| Compound | Space group | Method | Remark | Result | experiment |
|---|---|---|---|---|---|
| Ti | Im-3m | LDA | - | density of states within about 0.2 eV of the Fermi level 2.006 states/eV per atom; mean Fermi velocity 3.265 10⁵ m/s; Drude plasma energy (mean over directions) 6.430 eV; resistivity times mean free path, ρλ (mean over directions) 4.495 10⁻¹⁶ Ω m²; energy relative to the hcp structure 84.74 meV/atom | Ti (P63/mmc): plasma energy 2.52 eV (Drude fit by eye to infrared optical constants) |
| intermetallic NbMnCoTl | F-43m, cubic | LDA | not the ground state | net magnetic moment 0.00 μB/atom | - |
| ordered Hg0.5Zn0.5S | P3m1, trigonal | PBE+D3(BJ) | - | volume 22.5 Å³/atom | - |
| intermetallic TiW3 | P2/m, monoclinic | LDA | - | shortest distance from Ti to its first shell of neighbours 2.689 Å; longest distance from Ti to its first shell of neighbours 2.727 Å | - |